Computed values

Sn2CGe (P-4m2, no. 115) / DFT (PBEsol) / lowest optical phonon at the zone centre (negative if imaginary): 71.54 cm⁻¹
MnPd (P4/mmm) / DFT (PBEsol) / density of states within about 0.4 eV of the Fermi level: 0.555 states/eV per atom / largest spin moment on one atom: 3.525 μB [experiment: MnPd (CuAuI type, P4/mmm): ordered moment = 4.4 μB (for Mn, 298 K, neutron diffraction)]
hafnium tungsten sulfide Hf9W4S (P63/mmc, no. 194) / DFT (PBEsol) / density of states within about 0.4 eV of the Fermi level: 0.829 states/eV per atom
MgCu2-type ZrV2 / DFT (PBE) / density of states within about 0.2 eV of the Fermi level: 1.859 states/eV per atom
intermetallic Sr2Pd2In (C2/c, no. 15), uniaxial strain ∥ [001]: -0.8% / DFT (PBEsol) / volume: 24.8 Å³ per atom [experiment: unstrained Sr2Pd2In (C2/c): volume = 25.54 Å³/atom (diffraction)]
niobium telluride NbTe (P-3m1, no. 164) / rVV10 / density of states within about 0.4 eV of the Fermi level: 1.005 states/eV per atom
indium gallium selenide In3GaSe4 (I-42m, no. 121) / r2SCAN meta-GGA / volume: 27.2 Å³ per atom
hcp Fe (P63/mmc) / MEAM (force field) / bulk modulus: 174 GPa [experiment: Fe (α, Im-3m): bulk modulus = 168 GPa (300 K)]
intermetallic TiCo2Al (P4/mmm, no. 123) / r2SCAN meta-GGA / volume: 12.1 Å³ per atom
Al3B3N5P (P3m1, no. 156) / rev-vdW-DF2 / volume: 13.3 Å³ per atom
YScN2 (P4/mmm) / DFT-LDA / shear modulus (Hill average): 148.3 GPa / Young's modulus (Hill average): 356.0 GPa / elastic constant C11: 391.9 GPa / elastic constant C12: 103.4 GPa / elastic constant C13: 96.83 GPa / elastic constant C33: 404.1 GPa
Zn4TeSSe2 (P3m1), +1% biaxial strain in the (0001) plane / r2SCAN meta-GGA / strain normal to the (0001) plane: -0.600 %
intermetallic NiCo2AgAl2 (P-4m2, no. 115) / DFT (PBEsol) / density: 6.260 g/cm³ / mean distance to the nearest neighbour: 2.419 Å / lattice constant a: 3.663 Å / lattice constant c: 13.38 Å / mean distance from the Ag site to its 10 nearest neighbours: 2.801 Å
intermetallic NiIn4AuSn4 (C2, no. 5) / PET-OMat-S (machine-learned potential) / shear modulus (Hill average): 17.03 GPa / Young's modulus (Hill average): 45.95 GPa / Poisson's ratio (Hill average): 0.349 / longitudinal speed of sound in a polycrystal: 3.010 km/s / transverse speed of sound in a polycrystal: 1.450 km/s / elastic Debye temperature: 167.4 K
La4Ti3O12 (R-3) / MACE-MPA-0 (machine-learned potential) / formation energy: -3.50 eV per atom
MgZnO2 (P4/mmm) / rigid-ion Morse (force field) / volume: 9.3 Å³ per atom
titanium molybdenum aluminum carbide Ti2MoAlC2 (P63mc, no. 186), under biaxial strain of -1% in the (11-20) plane / DFT (PBE) / volume: 12.3 Å³ per atom
In2SbP (P-4m2, no. 115), same cell size and shape as In2AsP / r²SCAN0+D4 / calculated band gap: 1.45 eV
magnesium zinc oxide MgZn4O5 (R-3m, no. 166), under biaxial strain of -1.5% in the (0001) plane / r2SCAN meta-GGA / energy relative to the unstrained cell: 5.119 meV/atom / mean in-plane stress, positive in tension: -5.707 GPa
BaSrZr2O6 (P4/mmm) / TPSS / mean electron effective mass: 0.50 electron masses
magnesium cadmium tungsten oxide MgCdW2O8 (P2, no. 3), uniaxial strain ∥ [001]: +3.6% / r2SCAN meta-GGA / volume: 12.0 Å³ per atom
ferroelectric orthorhombic ZrO2 / SevenNet-0 (machine-learned potential) / volume: 11.8 Å³ per atom [experiment: volume = 11.28 Å³/atom (diffraction)]
cesium sulfide Cs2S3 (Cmc21, no. 36) / r2SCAN meta-GGA / formation energy: -1.01 eV per atom
tantalum niobium carbide Ta3NbC4 (R-3m, no. 166), under biaxial strain of -1.5% in the (0001) plane / DFT-LDA / volume: 10.6 Å³ per atom